DFT results

LDA run on γ-tungsten(VI) oxide finished: unit-cell parameter a = 7.391 angstrom, cell parameter along the b axis = 7.393 angstrom, lattice parameter c = 10.553 angstrom, unit-cell angle β = 133.82 deg; vs observed: a = 7.297, b = 7.528, c = 7.68 Å (monoclinic, powder, P21/n setting, XRD Rietveld refinement, on the paper's own axes)
LDA run on hP12-tungsten diboride finished: second-order elastic constant C33 = 743 GPa, second-order elastic constant C44 = 249 GPa, second-order elastic constant C66 = 238 GPa
PBE0 run on orthorhombic perovskite neodymium scandate finished: compression modulus = 174 GPa
BEEF-vdW run on spinel MnV2O4 finished: compression modulus = 160 GPa
MS2 run on ruthenium sesquisilicide (Pbcn, orthorhombic) finished: formation energy per atom = -0.50 eV atom⁻¹
revPBE+D3 run on Ho-211 (BaHo2CuO5) finished: electronic contribution to the dielectric constant = 6.38
vdW-DF2 run on D022 vanadium trialuminide finished: unit-cell parameter a = 3.794 angstrom, lattice parameter c = 8.398 angstrom; vs observed: a = 3.78, c = 8.321 Å (diffraction)
HSEsol run on PbCu2O2 (C2/c, monoclinic) finished: computed band gap Eg = 1.63 eV; vs observed: band gap 1.7 eV (powder, optical measurement)
vdW-DF3-opt2 run on hexagonal close-packed osmium finished: second-order elastic constant C33 = 851 GPa, second-order elastic constant C44 = 262 GPa, second-order elastic constant C66 = 264 GPa; vs observed: C33 819.9 GPa (single crystal, 300 K), C44 270 GPa (single crystal), C66 268 GPa (single crystal)
RPA run on tetragonal sodium tetrahydroborate (P42/nmc, tetragonal), structure relaxed at the r²SCAN level (remark: on PBEsol's orbitals, and not r²SCAN's) finished: compression modulus = 22 GPa; vs observed: bulk modulus 22.2 GPa (tetragonal)
r2SCAN, corrected for spin-orbit coupling run on MgTe2O5 (Pbcn) finished: formation energy per atom = -1.59 eV atom⁻¹
r2SCAN+D3 run on spinel zinc cobaltite (remark: the highest polar mode's) finished: zone-center TO phonon frequency = 672 cm-1